Computed values

## HfWCo (space group Fmmm)
CHGNet 0.3.0 (machine-learned potential) results
cell volume per atom: 15.6 Å³ per atom

## ZrGeSi2O8 (space group Cmm2)
AM05 results
cell volume per atom: 9.5 Å³ per atom

## Ti3Ta3C4Si2 (space group P3m1), +4.5% (10-10) biaxial strain
SevenNet-0 (machine-learned potential) results
cell volume per atom: 13.2 Å³ per atom

## ordered Mg0.75Zn0.25O (space group Cmmm), -1.2% (001) biaxial strain
DFT-PBE results
cell volume per atom: 9.6 Å³ per atom

## BeHg3S3Se (space group R3m)
RPBE results
cell volume per atom: 25.5 Å³ per atom

## copper indium oxide (space group P3m1)
PBE+D3(BJ) results
cell volume per atom: 14.1 Å³ per atom
experiment: CuInO2 (R-3m): volume = 13.60 Å³/atom (diffraction)

## NaV2O4 (space group Fd-3m)
DFT-r2SCAN results
cell volume per atom: 11.1 Å³ per atom
experiment: NaV2O4 (C2/c): volume = 11.58 Å³/atom (293 K, diffraction)

## SnGeSi2O8 (space group Pmmm)
DFT-PBEsol results
cell volume per atom: 9.4 Å³ per atom

## ordered Sn0.4Ge0.2Si0.4 (space group Imm2), ε_[100] = +1.2%, uniaxial
DFT-PBEsol results
cell volume per atom: 26.0 Å³ per atom

## Sr2BiTaO6 (space group Pmm2), at 2 GPa
PET-OMAD-S+D3(BJ) (machine-learned potential) results
cell volume per atom: 15.6 Å³ per atom

## WMo2Si6 (space group C222), +3% biaxial strain in the (010) plane
DFT-PBEsol results
cell volume per atom: 13.9 Å³ per atom

## silicon carbide (space group I-4m2), +1% (001) biaxial strain
Tersoff (force field) results
cell volume per atom: 10.8 Å³ per atom
experiment: unstrained SiC (27-layer polytype, R3m): volume = 10.34 Å³/atom (diffraction)

## Ge2C3 (space group R3m), under 6 GPa pressure
rVV10 results
cell volume per atom: 11.0 Å³ per atom

## PdNi3Si4 (space group Pm), +3% (001) biaxial strain
GFN1-xTB (tight binding) results
remark: doubtful: it relaxed to a cell whose proportions differ from the given one's by over 8%
cell volume per atom: 14.7 Å³ per atom

## cubic cadmium telluride (space group F-43m), ε_[001] = +3.6%, uniaxial
DFT-PBEsol results
cell volume per atom: 34.1 Å³ per atom
experiment: unstrained CdTe (F-43m): volume = 34.01 Å³/atom (diffraction)

## Fe7Ni (space group P-6m2), -3% uniaxial strain along [0001]
DFT-PBEsol results
cell volume per atom: 9.8 Å³ per atom

## H2ZrTeO6 (space group R-3), under 16 GPa pressure
PET-MAD-S 1.6 (machine-learned potential) results
cell volume per atom: 8.6 Å³ per atom

## NaMoSO (space group R3m), -1% biaxial strain in the (0001) plane
DFT-r2SCAN results
cell volume per atom: 13.5 Å³ per atom

## Ti3CN2 (space group C2/m)
PET-OMat-S (machine-learned potential) results
cell volume per atom: 9.8 Å³ per atom

## Ti4CN3 (space group R-3m), +3% (0001) biaxial strain
GFN1-xTB (tight binding) results
cell volume per atom: 9.7 Å³ per atom

## In2SbAs (space group P-4m2)
DFT-r2SCAN results
cell volume per atom: 31.8 Å³ per atom

## MgNiO2 (space group R-3m), +1.2% (0001) biaxial strain
MACE-MPA-0 (machine-learned potential) results
cell volume per atom: 9.8 Å³ per atom

## Ga4Te3S (space group P3m1), -3% biaxial strain in the (0001) plane
PBE+D3 results
cell volume per atom: 27.6 Å³ per atom

## Al3P2As (space group Imm2)
DFT-PBE results
cell volume per atom: 21.8 Å³ per atom

## CoFe (space group Imma)
MACE-MPA-0 (machine-learned potential) results
cell volume per atom: 11.6 Å³ per atom
experiment: CoFe (Pm-3m): volume = 11.66 Å³/atom (diffraction)

## GeBi2Se2Te2 (space group I-4m2)
revPBE results
cell volume per atom: 33.0 Å³ per atom

## La2CoO4 (space group I4/mmm)
DFT-PBEsol results
cell volume per atom: 12.8 Å³ per atom
experiment: La2CoO4 (Cmce): volume = 13.50 Å³/atom (diffraction)

## TiVN2 (space group Pmm2)
DFT-PBEsol results
cell volume per atom: 9.0 Å³ per atom

## Ti2WAl9 (space group P4/mmm), -2.4% uniaxial strain along [001]
PET-OMat-S (machine-learned potential) results
cell volume per atom: 15.5 Å³ per atom

## nevskite (bismuth monoselenide) (space group P-3m1), -1.5% (0001) biaxial strain
GFN1-xTB (tight binding) results
cell volume per atom: 26.5 Å³ per atom
experiment: unstrained BiSe (Fm-3m): volume = 26.87 Å³/atom (diffraction)

## ordered Ta0.8Nb0.2C (space group I4/mmm)
PET-OMat-S (machine-learned potential) results
cell volume per atom: 11.3 Å³ per atom

## Cd3MnAs2I2 (space group P3m1), without spin polarization
DFT-PBEsol results
cell volume per atom: 29.6 Å³ per atom